Q: What does r2SCAN+rVV10 give for the (10-10) surface of wurtzite InP (P63mc) (ending in InP over InP, from the bulk band edges)?
A: The conduction band minimum below the vacuum level is 4.2 eV.
Experimentally, InP (zincblende, F-43m) has an electron affinity of 4.38 eV.

Task: estimate the hybrid DFT (HSE06) result for a monoclinic Zn<sub>2</sub>Ge<sub>3</sub>O<sub>8</sub>(100) slab (No. 12) (Zn termination above 4 O, from the bulk band edges).
Answer: conduction band minimum below the vacuum level 3.2 eV

Q: What does hybrid DFT (HSE06) give for a monoclinic KMnF<sub>4</sub>·H<sub>2</sub>O(10-1) slab (No. 15) (H termination above HO, from the bulk band edges)?
A: The conduction band minimum below the vacuum level is 3.6 eV.

Task: estimate the r2SCAN+rVV10 result for an orthorhombic BaLaAgSe<sub>2</sub>S(011) slab (No. 63) (Ag termination above Se, from the bulk band edges).
Answer: conduction band minimum below the vacuum level 3.8 eV